Calculated properties

TASK run on LiNbO3-type ZnSnO3 (space group R3c), Te substituting for Zn, 1 in 8 finished: theoretical largest spacing between adjacent energy levels near the Fermi level = 1.917 eV, theoretical HOMO-LUMO energy gap ΔEHL = 0.000 eV; vs lab value: undoped ZnSnO3 (R3c): band gap = 3.4 eV
r2SCAN+D3(BJ) run on tetragonal AgInSe2, Re_Ag, 1 of 10 replaced (remark: doubtful: the moment doesn't fit the electron count, so bands are partly filled on this k-mesh) finished: theoretical largest spacing between adjacent energy levels near the Fermi level = 0.377 eV, theoretical HOMO-LUMO energy gap ΔEHL = 0.000 eV; vs lab value: undoped AgInSe2 (I-42d): band gap = 1.18 eV
hybrid DFT (HSE06) run on Fr2ScAgCl6 (space group I4/mmm), S_Cl, 1 of 18 replaced finished: theoretical largest spacing between adjacent energy levels near the Fermi level = 2.849 eV, theoretical HOMO-LUMO energy gap ΔEHL = 1.109 eV, total spin magnetic moment of the cell = 1 Bohr magnetons, maximum spin magnetic moment on a single atom = 0.512 Bohr magnetons
hybrid DFT (HSE06) run on MnVP2O8F2 (space group P-1), neutral Vac_O (site 2 of 4), calculated in a cell of 28 atoms finished: theoretical largest spacing between adjacent energy levels near the Fermi level = 2.924 eV, theoretical HOMO-LUMO energy gap ΔEHL = 2.924 eV, total spin magnetic moment of the cell = 10 Bohr magnetons, maximum spin magnetic moment on a single atom = 3.463 Bohr magnetons
hybrid DFT (HSE06) run on Ba2SiSSe3 (space group P21/m), P_Se (site 1 of 2), 16.7% P doping finished: theoretical largest spacing between adjacent energy levels near the Fermi level = 1.809 eV, theoretical HOMO-LUMO energy gap ΔEHL = 0.992 eV, total spin magnetic moment of the cell = 1 Bohr magnetons, maximum spin magnetic moment on a single atom = 0.405 Bohr magnetons
DFT (PBEsol) run on Y2Se2Te (space group Immm), Sb_Te, 1 of 7 replaced (remark: doubtful) finished: theoretical largest spacing between adjacent energy levels near the Fermi level = 0.636 eV
HSE06+D3(BJ) run on PNF2 (space group Cmc21), Ge_N, 1 of 8 replaced (remark: doubtful) finished: theoretical largest spacing between adjacent energy levels near the Fermi level = 1.997 eV
hybrid DFT (HSE06) run on Mo2SeTe3 (space group P2/m) finished: theoretical largest spacing between adjacent energy levels near the Fermi level = 1.063 eV, theoretical HOMO-LUMO energy gap ΔEHL = 1.063 eV
hybrid DFT (HSE06) run on wurtzite InP (space group P63mc), Au substituting for In, 1 in 18 finished: theoretical largest spacing between adjacent energy levels near the Fermi level = 1.010 eV, theoretical HOMO-LUMO energy gap ΔEHL = 0.000 eV; vs lab value: InP (P63mc): band gap = 1.42 eV (nanostructure, 300 K, photoluminescence)
hybrid DFT (HSE06) run on Bi4Si3O12 (space group I-43d), Sb substituting for Bi, 1 in 8 finished: theoretical largest spacing between adjacent energy levels near the Fermi level = 5.200 eV, theoretical HOMO-LUMO energy gap ΔEHL = 5.200 eV; vs lab value: undoped Bi4Si3O12 (I-43d): optical gap = 4.35 eV (single crystal, transmission cut-off wavelength)
BLYP run on PtS (space group P42/m) finished: theoretical largest spacing between adjacent energy levels near the Fermi level = 0.222 eV, theoretical HOMO-LUMO energy gap ΔEHL = 0.222 eV; vs lab value: PtS (tetragonal, B17, P42/mmc): optical gap = 0.8 eV (polycrystal)
hybrid DFT (HSE06) run on scheelite-type LuPO4, neutral V_Lu, calculated in a cell of 24 atoms finished: theoretical largest spacing between adjacent energy levels near the Fermi level = 6.400 eV, theoretical HOMO-LUMO energy gap ΔEHL = 0.478 eV, total spin magnetic moment of the cell = 3 Bohr magnetons, maximum spin magnetic moment on a single atom = 0.451 Bohr magnetons; vs lab value: undoped LuPO4 (I41/amd): optical gap = 8.6 eV (host exciton creation energy)
LC-ωPBE run on Mg2Cd2STe3 (space group P1) finished: theoretical largest spacing between adjacent energy levels near the Fermi level = 6.761 eV, theoretical HOMO-LUMO energy gap ΔEHL = 6.761 eV
DFT (PBEsol) run on Ba2Lu2O5 (space group P4/mmm), S substituting for O (6-fold site), 1 in 20 finished: theoretical largest spacing between adjacent energy levels near the Fermi level = 1.691 eV, theoretical HOMO-LUMO energy gap ΔEHL = 1.691 eV
DFT (r2SCAN) run on La3VAlS7 (space group P63), neutral Vac_S (site 1 of 3), calculated in a cell of 24 atoms (remark: not the ground state) finished: theoretical largest spacing between adjacent energy levels near the Fermi level = 0.730 eV, theoretical HOMO-LUMO energy gap ΔEHL = 0.730 eV
hybrid DFT (HSE06) run on M'-type GdTaO4 finished: theoretical largest spacing between adjacent energy levels near the Fermi level = 5.646 eV, theoretical HOMO-LUMO energy gap ΔEHL = 5.646 eV, maximum spin magnetic moment on a single atom = 6.843 Bohr magnetons
RS-DDH run on Mg2Zn3S4Se (space group Cm), neutral V_S (site 2 of 4), calculated in a cell of 30 atoms finished: theoretical largest spacing between adjacent energy levels near the Fermi level = 3.428 eV, theoretical HOMO-LUMO energy gap ΔEHL = 3.428 eV
hybrid DFT (HSE06) run on SrZnO2 (space group R-3m), N_O, 1 of 14 replaced (remark: doubtful) finished: theoretical largest spacing between adjacent energy levels near the Fermi level = 1.856 eV; vs lab value: SrZnO2 (Pnma): band gap = 3.95 eV (nanostructure, optical absorption edge)
hybrid DFT (HSE06) run on AgCd2InSe4 (space group I-42m) finished: theoretical largest spacing between adjacent energy levels near the Fermi level = 1.181 eV, theoretical HOMO-LUMO energy gap ΔEHL = 1.181 eV
hybrid DFT (HSE06) run on MgC2 (space group P42/mnm), Ag_Mg, 1 of 16 replaced (remark: doubtful) finished: theoretical largest spacing between adjacent energy levels near the Fermi level = 1.542 eV
AM05 run on Cs3GaP2 (space group P21/c) finished: theoretical largest spacing between adjacent energy levels near the Fermi level = 1.071 eV, theoretical HOMO-LUMO energy gap ΔEHL = 1.071 eV
TM run on ZnTe (space group P-3m1), neutral H_i, calculated in a cell of 36 atoms finished: theoretical largest spacing between adjacent energy levels near the Fermi level = 1.082 eV, theoretical HOMO-LUMO energy gap ΔEHL = 0.000 eV; vs lab value: undoped ZnTe (cubic, F-43m): band gap = 2.26 eV (300 K)
hybrid DFT (HSE06) run on VOF2 (space group Pnn2), Mn substituting for V, 1 in 8 (remark: doubtful) finished: theoretical largest spacing between adjacent energy levels near the Fermi level = 0.778 eV
DFT (r2SCAN) run on La3Si2N3O4 (space group I-4m2), neutral H_i, calculated in a cell of 48 atoms finished: theoretical largest spacing between adjacent energy levels near the Fermi level = 1.447 eV, theoretical HOMO-LUMO energy gap ΔEHL = 0.000 eV